{"formula": "CdHgZnSe3", "sg": "C2221", "xc": "Stillinger-Weber (force field)", "transverse speed of sound in a polycrystal [km/s]": 1.960, "elastic Debye temperature [K]": 220.0}
{"formula": "cubic perovskite lead titanate", "case": "Pmmm initial structure", "xc": "PBE+U", "transverse speed of sound in a polycrystal [km/s]": 3.383, "elastic Debye temperature [K]": 482.5, "experiment": "PbTiO3 (P4mm): Debye temperature 337 K (polycrystal, calorimetric, specific heat)"}
{"formula": "WNb3", "sg": "P2/m, monoclinic", "xc": "LDA", "transverse speed of sound in a polycrystal [km/s]": 1.992, "elastic Debye temperature [K]": 263.0}
{"formula": "Fe (iron)", "sg": "I4/mmm, tetragonal", "xc": "PBE", "transverse speed of sound in a polycrystal [km/s]": 3.716, "elastic Debye temperature [K]": 555.9, "experiment": "Fe (Im-3m): transverse speed of sound 3.23 km/s (293 K, isotropic solid), Debye temperature 460 K (calorimetric, fit at T near theta/2)"}
{"formula": "CdSn5O6", "sg": "Cm, monoclinic", "xc": "LDA", "transverse speed of sound in a polycrystal [km/s]": 1.871, "elastic Debye temperature [K]": 244.1}
{"formula": "InAlN2", "sg": "P3m1", "xc": "PBEsol", "transverse speed of sound in a polycrystal [km/s]": 3.728, "elastic Debye temperature [K]": 528.5}
{"formula": "ordered AlAs0.5Sb0.5", "sg": "P-4m2, tetragonal", "xc": "LDA", "transverse speed of sound in a polycrystal [km/s]": 2.914, "elastic Debye temperature [K]": 329.0}
{"formula": "In2AlSb3", "sg": "Imm2, orthorhombic", "xc": "r2SCAN", "transverse speed of sound in a polycrystal [km/s]": 2.220, "elastic Debye temperature [K]": 229.0}
{"formula": "HfWN2", "sg": "Cm, monoclinic", "xc": "PET-OMAD-S (machine-learned potential)", "transverse speed of sound in a polycrystal [km/s]": 3.361, "elastic Debye temperature [K]": 502.2}
{"formula": "BC8 silicon", "xc": "spline MEAM (force field)", "transverse speed of sound in a polycrystal [km/s]": 5.538, "elastic Debye temperature [K]": 711.8, "experiment": "Debye temperature 517 K (polycrystal, calorimetric, low-temperature heat capacity); Si (Fd-3m): transverse speed of sound 5.35 km/s (298 K, isotropic average from elastic moduli)"}
{"formula": "HfN", "sg": "P63/mmc", "xc": "PBEsol", "transverse speed of sound in a polycrystal [km/s]": 3.567, "elastic Debye temperature [K]": 522.8, "experiment": "HfN (NaCl type, Fm-3m): Debye temperature 291 K (298 K, diffraction, X-ray Debye-Waller factors)"}
{"formula": "hexagonal-diamond germanium", "xc": "GFN1-xTB (tight binding)", "transverse speed of sound in a polycrystal [km/s]": 2.463, "elastic Debye temperature [K]": 283.0, "experiment": "Ge (Fd-3m): Debye temperature 373 K (compiled low-temperature limit); Ge (cubic, Fd-3m): transverse speed of sound 3.207 km/s (0 K)"}
{"formula": "zinc-blende Sn0.5Ge0.5", "xc": "WC", "transverse speed of sound in a polycrystal [km/s]": 2.354, "elastic Debye temperature [K]": 252.9}
{"formula": "cubic BaTiO3", "sg": "Pm-3m", "xc": "PBEsol", "transverse speed of sound in a polycrystal [km/s]": 4.342, "elastic Debye temperature [K]": 617.0, "experiment": "BaTiO3 (P4mm): transverse speed of sound 3160 m/s (298 K, poled ceramic, constant D (piezoelectrically stiffened))"}
{"formula": "ordered Sn0.5Si0.5", "sg": "P2_1, monoclinic", "xc": "PBEsol", "transverse speed of sound in a polycrystal [km/s]": 2.258, "elastic Debye temperature [K]": 261.4}
{"formula": "wurtzite aluminum arsenide", "xc": "PBEsol", "transverse speed of sound in a polycrystal [km/s]": 3.239, "elastic Debye temperature [K]": 378.3, "experiment": "AlAs (cubic, F-43m): Debye temperature 417 K (300 K)"}
{"formula": "LiCrS2", "sg": "C2/m, monoclinic", "xc": "PBEsol", "transverse speed of sound in a polycrystal [km/s]": 3.631, "elastic Debye temperature [K]": 486.2}
{"formula": "Mg2Sb3AsO12", "sg": "Cmm2, orthorhombic", "xc": "r2SCAN", "transverse speed of sound in a polycrystal [km/s]": 4.396, "elastic Debye temperature [K]": 658.8}
{"formula": "ZrS2", "sg": "Pca21", "xc": "PBEsol", "transverse speed of sound in a polycrystal [km/s]": 3.081, "elastic Debye temperature [K]": 381.3}
{"formula": "Al7P2As5", "sg": "R3m, rhombohedral", "xc": "PBE", "transverse speed of sound in a polycrystal [km/s]": 3.579, "elastic Debye temperature [K]": 417.8}
{"formula": "BaSiO3 (barium metasilicate)", "sg": "Amm2, orthorhombic", "xc": "PBEsol", "transverse speed of sound in a polycrystal [km/s]": 3.197, "elastic Debye temperature [K]": 448.2}
{"formula": "WNb", "sg": "Cmmm, orthorhombic", "xc": "PBEsol", "transverse speed of sound in a polycrystal [km/s]": 2.513, "elastic Debye temperature [K]": 330.5}
{"formula": "Al3PAs2", "sg": "I-4m2, tetragonal", "xc": "PBEsol", "transverse speed of sound in a polycrystal [km/s]": 3.554, "elastic Debye temperature [K]": 419.8}
{"formula": "ordered Sc0.75Al0.25N", "sg": "Pm, monoclinic", "xc": "r2SCAN", "transverse speed of sound in a polycrystal [km/s]": 4.456, "elastic Debye temperature [K]": 638.2}
{"formula": "ordered Ta0.5Nb0.5P", "sg": "P1, triclinic", "xc": "PET-MAD-S 1.6+D3(BJ) (machine-learned potential)", "transverse speed of sound in a polycrystal [km/s]": 3.389, "elastic Debye temperature [K]": 448.6}
{"formula": "B2 AlNi", "xc": "PBEsol", "transverse speed of sound in a polycrystal [km/s]": 3.599, "elastic Debye temperature [K]": 527.0, "elastic constant C11 [GPa]": 222.7, "elastic constant C12 [GPa]": 148.2, "elastic constant C13 [GPa]": 146.9, "elastic constant C33 [GPa]": 226.5, "experiment": "C11 212 GPa (B2, single crystal, 298 K), C12 135.4 GPa (single crystal)"}
{"formula": "2H-copper gallium oxide", "sg": "P6_3/mmc, hexagonal", "xc": "LDA", "transverse speed of sound in a polycrystal [km/s]": 3.215, "elastic Debye temperature [K]": 489.0}
{"formula": "AgInSTe", "sg": "P1", "case": "P1 order with 58% unlike pairs", "xc": "MACE-MPA-0+D3(BJ) (machine-learned potential)", "transverse speed of sound in a polycrystal [km/s]": 1.373, "elastic Debye temperature [K]": 151.0}
{"formula": "HfSn2SiO8", "sg": "Cmmm, orthorhombic", "xc": "PBEsol", "transverse speed of sound in a polycrystal [km/s]": 3.934, "elastic Debye temperature [K]": 585.8}
{"formula": "CrMn2GaN", "sg": "P4_2/mmc, tetragonal", "xc": "SevenNet-l3i5 (machine-learned potential)", "transverse speed of sound in a polycrystal [km/s]": 3.106, "elastic Debye temperature [K]": 467.6}
{"formula": "hexagonal iron selenide", "sg": "P6_3/mmc, hexagonal", "xc": "PBE", "transverse speed of sound in a polycrystal [km/s]": 2.282, "elastic Debye temperature [K]": 301.2, "experiment": "FeSe (P4/nmm): Debye temperature 223 K (in the orthorhombic phase below about 90 K, from the low-temperature heat capacity, on a single crystal)"}
{"formula": "AlB2N3", "sg": "Cmc2_1, orthorhombic", "xc": "PBEsol", "transverse speed of sound in a polycrystal [km/s]": 7.810, "elastic Debye temperature [K]": 1331}